First-principles data

Q: What does PBEsol give for Ba$_2$AlAu (#38)?
A: The average volume per atom is 34 Å^3/atom.

Task: estimate the HSE12 result for Hf3WO8 (Immm).
Answer: average volume per atom 12 Å^3/atom

Task: estimate the optB88-vdW result for Sc$_6$O (#162).
Answer: average volume per atom 21 Å^3/atom

Task: estimate the r2SCAN+D3(BJ) result for ordered Mg$_{0.25}$Hg$_{0.25}$Zn$_{0.5}$S (#121).
Answer: average volume per atom 21 Å^3/atom

Q: What does WC give for ordered MgSe$_{0.5}$S$_{0.5}$ (#115) (superlattice with a 3 + 3 repeat)?
A: The average volume per atom is 25 Å^3/atom.

Task: estimate the PET-OMat-S (machine-learned potential) result for Ga$_2$AlPAs$_2$ (#156) (biaxially strained by -0.75% in the (0001) plane).
Answer: average volume per atom 22 Å^3/atom

Task: estimate the HSE06 result for MoRh$_2$Al$_3$ (#123).
Answer: average volume per atom 14 Å^3/atom

Q: What does HSE06 give for Co$_2$B (#12) (remark: doubtful)?
A: The average volume per atom is 9 Å^3/atom.
Experiment gives Co2B (I4/mcm) a volume of 8.85 Å³/atom (diffraction).

Task: estimate the r2SCAN result for Ba4Te3S (Pm-3m).
Answer: average volume per atom 42 Å^3/atom

Q: What does LDA give for ilmenite CdSnO3 (R-3) (-1.5% uniaxial strain along [11-20])?
A: The average volume per atom is 13 Å^3/atom.

Task: estimate the HSEsol+SOC result for BaLa$_2$O$_3$ (#164).
Answer: average volume per atom 18 Å^3/atom

Task: estimate the PBEsol result for Rh$_2$PtCuAl$_4$ (#166).
Answer: average volume per atom 13 Å^3/atom

Task: estimate the PBEsol result for Mg$_2$CuAl (#38).
Answer: average volume per atom 17 Å^3/atom

Task: estimate the LDA result for BiInO$_2$S (#99).
Answer: average volume per atom 18 Å^3/atom

Q: What does r2SCAN give for PdAg (Fd-3m)?
A: The average volume per atom is 16 Å^3/atom.

Task: estimate the r2SCAN+SOC result for LiCu$_2$BiS$_4$ (#121) (biaxially strained by +0.75% in the (001) plane).
Answer: average volume per atom 21 Å^3/atom

Q: What does r2SCAN give for ordered Ga$_{0.5}$Al$_{0.5}$N (#115) (biaxially strained by -0.8% in the (001) plane)?
A: The average volume per atom is 11 Å^3/atom.

Q: What does PBEsol give for Co$_4$Al$_3$Ge (#123)?
A: The average volume per atom is 11 Å^3/atom.

Task: estimate the HSE06 result for Cu$_3$AsS$_4$ (#215) (biaxially strained by +2.4% in the (001) plane).
Answer: average volume per atom 19 Å^3/atom
In experiments on unstrained Cu3AsS4 (Pmn21), the volume is 18.37 Å³/atom (diffraction).

Task: estimate the PBEsol result for ordered PbHf$_{0.5}$Zr$_{0.5}$O$_3$ (#1).
Answer: average volume per atom 14 Å^3/atom

Task: estimate the PBEsol result for ordered Cd$_{0.6}$Zn$_{0.4}$Se$_{0.4}$Te$_{0.6}$ (#44) (biaxially strained by -2% in the (010) plane).
Answer: average volume per atom 28 Å^3/atom

Task: estimate the PBEsol result for HfPtNiZn (#216).
Answer: average volume per atom 15 Å^3/atom

Task: estimate the r2SCAN+D3(BJ)-ATM result for YLuTi$_2$N$_2$O$_4$ (#5).
Answer: average volume per atom 11 Å^3/atom

Task: estimate the PET-MAD-S 1.6 (machine-learned potential) result for Ga$_2$NP (#160) ([1$\bar{1}$00] axis strained uniaxially by -1%).
Answer: average volume per atom 16 Å^3/atom